formula  space group  case  method  result  measured
InBSb2  P-4m2, tetragonal  -  PBE  lowest optical phonon at the zone centre (negative if imaginary) 41.99 cm⁻¹  -
SnSe2  I-42d, tetragonal  -  PBEsol  lowest optical phonon at the zone centre (negative if imaginary) 28.54 cm⁻¹  -
Ba4TlCdSn2  R-3m, rhombohedral  -  SevenNet-0 (machine-learned potential)  lowest optical phonon at the zone centre (negative if imaginary) 11.81 cm⁻¹  -
Ga3AlP2Sb2  Pmm2, orthorhombic  -  PET-OMAD-S (machine-learned potential)  lowest optical phonon at the zone centre (negative if imaginary) 51.70 cm⁻¹  -
AlNbO4  Pbcn, orthorhombic  -  PBEsol  lowest optical phonon at the zone centre (negative if imaginary) 94.74 cm⁻¹; mean electronic relative permittivity 5.523; long-wavelength refractive index (mean over directions) 2.350  -
Ga2CS  R3m, rhombohedral  -  LDA  lowest optical phonon at the zone centre (negative if imaginary) 99.78 cm⁻¹  -
CuAu-ordered AlGaN2  P-4m2  +2% biaxial strain in the (001) plane, other dimensions held  PET-MAD-S 1.6+D3(BJ) (machine-learned potential)  lowest optical phonon at the zone centre (negative if imaginary) 264.3 cm⁻¹  -
WS2  -  2D sheet  SCAN  lowest optical phonon at the zone centre (negative if imaginary) 303.1 cm⁻¹  -
TiTa  Cmmm  +1.2% uniaxial strain along [100]  EAM (force field)  lowest optical phonon at the zone centre (negative if imaginary) 74.50 cm⁻¹  -
Ge5SnN8  I-4, tetragonal  -  PET-OMat-S (machine-learned potential)  lowest optical phonon at the zone centre (negative if imaginary) 105.8 cm⁻¹  -
cubic ZnS  -  uniaxially strained by -2% along [111]  PET-MAD-S 1.6 (machine-learned potential)  lowest optical phonon at the zone centre (negative if imaginary) 279.4 cm⁻¹  -
Al7P3Sb4  R3m  -  PET-MAD-S 1.6+D3(BJ) (machine-learned potential)  lowest optical phonon at the zone centre (negative if imaginary) 33.78 cm⁻¹  -
SnGe  P6_3mc, hexagonal  biaxially strained by +2.4% in the (11-20) plane  SCAN  lowest optical phonon at the zone centre (negative if imaginary) 39.88 cm⁻¹  -
dolomite-type CaB2SnO6  -  P = 3 GPa  PBEsol  lowest optical phonon at the zone centre (negative if imaginary) 162.3 cm⁻¹; mean electronic relative permittivity 3.333; long-wavelength refractive index (mean over directions) 1.826; birefringence (extraordinary less ordinary index) -0.143  CaB2SnO6 (nordenskioldine, R-3) at ambient pressure: size of the birefringence 0.118; CaB2SnO6 (nordenskiöldine, dolomite type, R-3) at ambient pressure: refractive index 1.66 (at 589 nm, along c, natural mineral)
CaCdHg6S8  P-42m, tetragonal  -  LDA  lowest optical phonon at the zone centre (negative if imaginary) 20.00 cm⁻¹  -
Na2KSe3  Amm2, orthorhombic  -  SevenNet-l3i5 (machine-learned potential)  lowest optical phonon at the zone centre (negative if imaginary) 36.61 cm⁻¹  -
w-BN  P6_3mc, hexagonal  biaxially strained by +1.5% in the (0001) plane, cell otherwise fixed  PBE+D3(BJ)  lowest optical phonon at the zone centre (negative if imaginary) 470.9 cm⁻¹; mean electronic relative permittivity 4.631  unstrained BN (F-43m): electronic permittivity 4.5
SnSiC2  P-4m2, tetragonal  lattice fixed to that of GeSiC2  PBE  lowest optical phonon at the zone centre (negative if imaginary) 244.3 cm⁻¹  -
Sr3ZnO4  Pm-3m, cubic  -  PBEsol  lowest optical phonon at the zone centre (negative if imaginary) -258.5 cm⁻¹  -
ZrTiO4  I-4m2, tetragonal  biaxially strained by -3% in the (001) plane  PBEsol  lowest optical phonon at the zone centre (negative if imaginary) 71.88 cm⁻¹  -
hexagonal diamond Si  P6_3/mmc, hexagonal  biaxially strained by -2.25% in the (0001) plane, cell otherwise fixed  r2SCAN  lowest optical phonon at the zone centre (negative if imaginary) 102.3 cm⁻¹  -
MgZnPt6O8  Pm-3, cubic  -  MACE-MPA-0 (machine-learned potential)  lowest optical phonon at the zone centre (negative if imaginary) 39.74 cm⁻¹  -
NaLi5P2  P3m1  -2% biaxial strain in the (0001) plane  PBEsol  lowest optical phonon at the zone centre (negative if imaginary) 119.7 cm⁻¹; mean electronic relative permittivity 6.929; long-wavelength refractive index (mean over directions) 2.632  -
ZrS2  -  2D sheet, -1.5% uniaxial strain along the shortest lattice vector  PET-MAD-S 1.6 (machine-learned potential)  lowest optical phonon at the zone centre (negative if imaginary) 164.3 cm⁻¹  -